* Hf5Si (R32): DFT (PBEsol) DOS within ~0.2 eV of EF 0.672 states/eV per atom
* wurtzite InSb (P63mc), +1.5% shear strain between [0001] and [1-100]: hybrid DFT (HSE06) (remark: doubtful: the gap is so narrow that the bands may be crossed or inverted) computed electronic band gap 0.11 eV [experiment: unstrained InSb (F-43m): band gap 0.16 eV]
* Y2O3 (yttrium(III) oxide) (P63/mmc): hybrid DFT (HSE06) (remark: without LO-TO splitting) highest optical phonon frequency at Γ 602 cm⁻¹ [experiment: Y2O3 (Ia-3): highest zone-centre phonon 592 cm⁻¹ (powder, Raman)]
* AlB2-type lutetium diboride: DFT (r2SCAN) DOS within ~0.4 eV of EF 0.255 states/eV per atom
* TiRhCuGa (F-43m): hybrid DFT (HSE06) DOS within ~0.2 eV of EF 0.610 states/eV per atom, Fermi velocity averaged over the Fermi surface 3.857 10⁵ m/s
* Ag2CuAsTe4 (I-4): DFT (r2SCAN) average volume per atom 29.7 Å³/atom
* InB2AlN4 (I-4): DFT (PBEsol) low-frequency dielectric constant 11.4
* CaC2N2Se2 (C2/c), [010] axis strained uniaxially by +1.2%: DFT (r2SCAN) average volume per atom 19.0 Å³/atom
* Pd7In (I4/mmm), +1% uniaxial strain along [100]: GFN1-xTB (tight binding) lowest zone-centre optic mode frequency (negative when imaginary) 74.17 cm⁻¹
* Mg6Tl2N (Fm-3m): PET-OMAD-S (machine-learned potential) lowest zone-centre optic mode frequency (negative when imaginary) 61.32 cm⁻¹
* TaCr2N (Cmmm): hybrid DFT (HSE06) heat of formation 0.15 eV atom⁻¹
* ZnPdCuSn (I-4m2): DFT (PBEsol) computed electronic band gap 0.00 eV